DFT results

Calculations on Ag3Li in I4/mmm, No. 139 (+0.5% biaxial strain in the (001) plane) with SevenNet-0 (machine-learned potential) yield a ΔE vs. the undeformed cell of 0.118 meV/atom and an average in-plane stress (σxx + σyy)/2 (tensile > 0) of 0.210 GPa.
Calculations on WZ indium monophosphide with HSE06@PBE yield a calculated Eg of 1.42 eV. When InP (P63mc) is measured, the band gap is 1.42 eV (nanostructure, 300 K, photoluminescence).
Calculations on a two-dimensional structure of Bi2MnTe4 (+1% biaxial strain in its plane) with PBE yield a highest spin moment of any atom of 4.230 μ_B, a ΔE vs. the undeformed cell of 1.263 meV/atom and an average in-plane stress (tensile positive) of 0.918 N/m.
With HSE06@PBE, we obtain for Ge3SiO8 in P2/m (+2% biaxial strain in the (100) plane, other dimensions held) a calculated smallest valence-to-conduction band gap at the same k-point of 3.615 eV.
Calculations on In2CaSe4 in I-42m, No. 121 with PBE yield an electron band mass of 0.19 m₀.
With PBE, we obtain for WTaC2 in Pmm2, No. 25 a near-Fermi-level density of states (DOS, window half-width ≈ 0.2 eV) of 0.625 states/eV per atom and a mean magnitude of the group velocity on the Fermi surface of 3.620 10⁵ m/s.
With WC, we obtain for a two-dimensional structure of BiSc2SbSe4Te2 a hole effective mass mh* harmonically averaged over directions of 0.397 m₀.
With PBE, we obtain for TaSn4Ge3 in P3m1, No. 156 a ρ of 5.956 g/cm3, an average distance from each atom to its closest neighbor of 2.650 Å, an a of 4.357 Å, a c of 14.81 Å and a mean bond length between the Ta site and its 4 nearest neighbours of 2.707 Å.
Calculations on Sn2LuCsO6 in Amm2, No. 38 (at 1.5 GPa) with PBEsol yield a hole effective mass mh* harmonically averaged over directions of 1.839 m₀.
Calculations on RuO2 in P42/mnm with LDA yield a near-Fermi-level density of states (DOS, window half-width ≈ 0.2 eV) of 0.574 states/eV per atom.
With r2SCAN, we obtain for Nb2FeCo3 in P63/mmc a ΔEf of -0.08 eV per atom.
Calculations on ordered W0.25Mo0.75S2 in P-6m2, No. 187 with GFN1-xTB (tight binding) (remark: doubtful: it relaxed to a cell whose proportions differ from the given one's by over 8%) yield a hole effective mass mh* harmonically averaged over directions of 0.862 m₀, a Voigt–Reuss–Hill shear modulus of 27.12 GPa, a Hill Young's modulus EH of 70.03 GPa, a C11 of 163.0 GPa and a C12 of 41.63 GPa.
With r2SCAN, we obtain for titanium orthosilicate (TiSiO4) in Pmn2_1, No. 31 a volume of 9.1 Å^3/atom.
With PBEsol, we obtain for SnNaP in P6_3mc, No. 186 a C33 of 45.15 GPa, a C44 of 13.48 GPa, a Poisson's ratio (Voigt–Reuss–Hill average) of 0.246, a polycrystalline longitudinal elastic wave velocity vl of 4.015 km/s, a S-wave velocity of the polycrystalline material of 2.329 km/s and a Debye temperature from elastic wave velocities of 262.8 K.
With HSE06@PBE, we obtain for CsBr in Pm-3m (on the lattice of CsCl) a calculated smallest valence-to-conduction band gap at the same k-point of 5.734 eV. Measurements on unstrained CsBr (Pm-3m) find a band gap of 7.3 eV.
With Stillinger-Weber (force field), we obtain for Cd4TeSSe2 in P3m1 (-1.5% biaxial strain in the (0001) plane) a volume of 27.8 Å^3/atom.
With PBE, we obtain for wurtzite indium mononitride in P6_3mc, No. 186 (-1.5% biaxial strain in the (11-20) plane) (remark: without LO-TO splitting) a top zone-centre optical mode of 551 cm^-1. When InN (F-43m) is measured, the highest zone-centre phonon is 457 cm⁻¹ (film, Raman scattering).
With PBEsol, we obtain for tetragonal tungstia in P4/ncc, No. 130 a volume of 13.6 Å^3/atom. Measurements on WO3 (P4/ncc) find a volume of 13.74 Å³/atom (diffraction).
With PBE, we obtain for AlGa6Sb7 in R3m, No. 160 (+2.4% uniaxial strain along [0001]) a mean strain normal to the load axis of -0.406 %.
With PBEsol, we obtain for SnGeSi in Imm2, No. 44 (+1.6% biaxial strain in the (100) plane) a volume of 25.8 Å^3/atom.
Calculations on scandium(III) nitride (ScN) in P6_3mc, No. 186 (on the lattice of InN) with PBEsol yield a calculated Eg of 2.76 eV. As measured, unstrained ScN (Fm-3m) has a band gap of 0.9 eV.
With PBE, we obtain for ordered Cd0.5Zn0.5Te in P3m1, No. 156 (+2% biaxial strain in the (0001) plane, other dimensions held) a hole effective mass mh* harmonically averaged over directions of 0.156 m₀, a ΔE vs. the undeformed cell of 6.099 meV/atom and an average in-plane stress (σxx + σyy)/2 (tensile > 0) of 1.568 GPa.
Calculations on ScInO3 in C2/m, No. 12 (+3% biaxial strain in the (010) plane, other dimensions held) with PBE yield an average distance from each atom to its closest neighbor of 2.110 Å, a minimum first-shell distance around Sc of 2.059 Å and a distance from Sc to its farthest first-shell neighbor of 2.346 Å.
Calculations on PtCoOSe in R3m (-3.6% biaxial strain in the (10-10) plane, other dimensions held) with PET-OMAD-S (machine-learned potential) yield a ΔE vs. the undeformed cell of 59.65 meV/atom and an average in-plane stress (σxx + σyy)/2 (tensile > 0) of -21.91 GPa.